First-principles data

When N on O's site next to Zr on Al's site in α-Al2O3 (R-3c) is calculated with hybrid DFT (HSE06), the transition level ε(+1/+2) measured from the VBM is 1.10 eV, the transition level ε(+1/+2) measured down from the CBM is 7.01 eV, the transition level ε(0/+1) measured from the VBM is 2.12 eV, the transition level ε(0/+1) measured down from the CBM is 5.99 eV, the transition level ε(-1/0) measured from the VBM is 6.91 eV and the transition level ε(-1/0) measured down from the CBM is 1.20 eV.
When the oxygen self-interstitial (O_i) in 2H-ScCuO2 (P63/mmc, #194) is calculated with r2SCAN with HSE06 band edges, the transition level ε(0/+1) measured from the VBM is 0.65 eV, the transition level ε(0/+1) measured down from the CBM is 3.02 eV, the transition level ε(-1/0) measured from the VBM is 1.63 eV, the transition level ε(-1/0) measured down from the CBM is 2.03 eV, the transition level ε(-2/-1) measured from the VBM is 2.29 eV and the transition level ε(-2/-1) measured down from the CBM is 1.38 eV.
When the oxygen self-interstitial (O_i) in triclinic SrZrP2O8 (P-1, #2) is calculated with r2SCAN with HSE06 band edges, the transition level ε(+1/+2) measured from the VBM is 0.30 eV, the transition level ε(+1/+2) measured down from the CBM is 5.80 eV, the transition level ε(0/+1) measured from the VBM is 1.64 eV, the transition level ε(0/+1) measured down from the CBM is 4.45 eV, the transition level ε(-2/0) measured from the VBM is 3.26 eV and the transition level ε(-2/0) measured down from the CBM is 2.84 eV.
When cubic V4GaSe8 is calculated with DFT (r2SCAN), the calculated Eg is 0.0 eV. In experiments on it, the band gap is 0.17 eV (cubic lacunar spinel, single crystal, 300 K, infrared reflectivity).
When an orthorhombic RhPdAgO4(110) slab (Imma, #74) (terminated by a half layer of Ag, with 2 O beneath) is calculated with DFT (r2SCAN), the isotropic surface stress f (tensile positive) is 0.1 N/m.
We ran r2SCAN with HSE06 band edges on substitutional sulfur on the fluorine site (SF) in trigonal HfCs2F6 (P-3m1, #164) (remark: further charges may be stable) and found that its FWHM at 300 K of the luminescence from hole capture by a centre of charge -1 is 0.64 eV.
When an isolated Si solute atom in tetragonal ScCoSr2AsO3 (P4/nmm, #129) is calculated with DFT (r2SCAN) (remark: it replaces Sc; with a chemical potential of -4.69 eV for the replaced atom), the dissolution energy from the elemental solute is -2.28 eV.
When substitutional nitrogen on the oxygen site (NO) in rutile SnO2 (P42/mnm, #136) is calculated with DFT (r2SCAN) (remark: N_O(+5) can rearrange into a lower defect; N_O(+5) may not be converged; N_O(+4) may not be converged; the host may rearrange around N_O(+4); the host may rearrange around N_O(+5)), the transition level ε(+4/+5) measured from the VBM is -0.57 eV.
We ran DFT (r2SCAN) on an isolated In solute atom in hexagonal SnNiSc (P-62m, #189) (remark: it replaces Sn; with a chemical potential of -0.47 eV for the replaced atom) and found that its dissolution energy from the elemental solute is -0.25 eV.
When the (001) surface of CaAuGa6 (P4/mmm) (ending in half a plane of Au over 2 Ga) is calculated with DFT (r2SCAN), the vertical relaxation of surface gold (negative towards the centre of the slab) is -0.62 Å.
When VO2(B) (C2/m) is calculated with DFT (r2SCAN), the V–O nearest-neighbor distance is 1.64 Å.
We ran r2SCAN with HSE06 band edges on the aluminum vacancy (VAl) in orthorhombic ordered In0.5Al0.5N (Pna21, #33) (in equilibrium with the phases into which the crystal would decompose) (remark: further charges may be stable) and found that its ΔHf (EF = E_VBM + Eg/2) is 6.10 eV.
When an orthorhombic HgCuSCl(011) slab (Pmma, #51) (Cl-terminated, with HgS2 beneath, from the bulk band edges) is calculated with r2SCAN+rVV10, the ionisation energy is 5.3 eV.
When a tetragonal Cu2SrO2(001) slab (I41/amd, #141) (terminated by a half layer of SrO2, with 2 Cu beneath) is calculated with DFT (r2SCAN), the surface energy per unit area is 1.0 J/m^2.
When a tetragonal Al8Cr4Nd(101) slab (I4/mmm, #139) (terminated by a half layer of Al, with Al and Cr2Al2 beneath) is calculated with DFT (r2SCAN), the workfunction is 4.4 eV.
When the vacancy–arsenic complex (VGa–AsGa) in zinc blende GaAs is calculated with DFT (r2SCAN) (remark: As_Ga–v_Ga can rearrange into a lower defect; v_Ga can rearrange into a lower defect), the Eb ((As_Ga–V_Ga) (q = 0) formed from As_Ga (q = +2) + V_Ga (q = -2), > 0 is attractive) is 1.38 eV, the Eb ((As_Ga–V_Ga) (q = -1) formed from As_Ga (q = +1) + V_Ga (q = -2), > 0 is attractive) is 1.41 eV and the Eb ((As_Ga–V_Ga) (q = -2) formed from As_Ga (q = +1) + V_Ga (q = -3), > 0 is attractive) is 0.99 eV.
We ran DFT (r2SCAN) on an orthorhombic AlCu2S3(011) slab (Imm2, #44) (terminated by a half layer of Cu, with S and Al beneath and, on the other side, terminated by a half layer of Cu, with S and Cu beneath) and found that its γ_avg is 0.54 J/m^2 and its average tensile surface stress (τ11 + τ22)/2 is -0.2 N/m.
When the neutral hafnium vacancy (VHf) in trigonal Hf3ScC2S2 (P3m1, #156) (site 1b at 1/3 2/3 0.5, Hf-rich) is calculated with DFT (r2SCAN), the unrelaxed defect formation energy is 4.31 eV and the net moment change is 0.0 μ_B.
We ran hybrid DFT (HSE06) on silver interstitial migration in cubic InP (F-43m, #216) (zinc-blende, singly positive) and found that its ΔEm for 3D migration is 0.48 eV.
When a small electron polaron in cubic Bi4Au3La3 (I-43d, #220) is calculated with r2SCAN+rVV10 (remark: no self-trapped carrier was found), the energy gain of the trapped state over the delocalized state is 0.00 eV.
We ran RPA+ on HSE06's orbitals on migration of the aluminum vacancy in AlLaO3 (rhombohedral, triply negative) (remark: In 80 sites r2SCAN's value is 7.30 eV, so it may not be converged with the cell's size; r2SCAN's value in the smaller cell, where this and the later corrections are taken, differs from the larger cell's by 0.25 eV; not checked against measurements) and found that its Em (shortest jump, 3.79 Å) is 8.11 eV.
When substitutional nitrogen on the oxygen site (NO) in monoclinic CaH2P2O7 (C2/c, #15) (site 4e at 0 0.53 0.25) is calculated with r2SCAN with HSE06 band edges, the number of unpaired electrons (q = +3) is 0.00, the number of unpaired electrons (q = +2) is 1, the number of unpaired electrons (q = +1) is 0.00, the number of unpaired electrons (q = 0) is 1 and the number of unpaired electrons (q = -1) is 0.00.
We ran DFT (r2SCAN) on a monoclinic AlSr3N3(001) slab (P21/c, #14) (Sr-terminated, with N beneath, from the bulk band edges) and found that its ionisation energy is 2.3 eV.
When a tellurium-on-zinc antisite defect (TeZn) in cubic ordered ZnTe0.25Se0.75 (P-43m, #215) is calculated with DD-RSH-CAM, the transition level ε(+1/+2) measured from the VBM is 0.60 eV, the transition level ε(+1/+2) measured down from the CBM is 2.01 eV, the transition level ε(0/+1) measured from the VBM is 0.93 eV, the transition level ε(0/+1) measured down from the CBM is 1.68 eV, the transition level ε(-1/0) measured from the VBM is 2.05 eV and the transition level ε(-1/0) measured down from the CBM is 0.56 eV.